[PBEsol] PbTiO3 [Pm-3m], on the lattice of PbZrO3: mean distance to the nearest neighbour = 2.242 Å, mean distance from the Ti site to its 6 nearest neighbours = 2.070 Å
[PET-OMat-S (machine-learned potential)] KCuMnS2 [I-4m2, #119]: bulk modulus = 31 GPa
[PBE] vacancy-ordered double perovskite cesium tin(IV) chloride, on the lattice of Tl2SnCl6: static dielectric constant = 5
[rigid-ion Morse (force field)] geikielite (magnesium titanate) [R-3, #148] (remark: without LO-TO splitting): highest zone-center phonon frequency = 797 cm-1; vs lab value: highest zone-centre phonon 714 cm⁻¹ (powder, 293 K, Raman spectroscopy)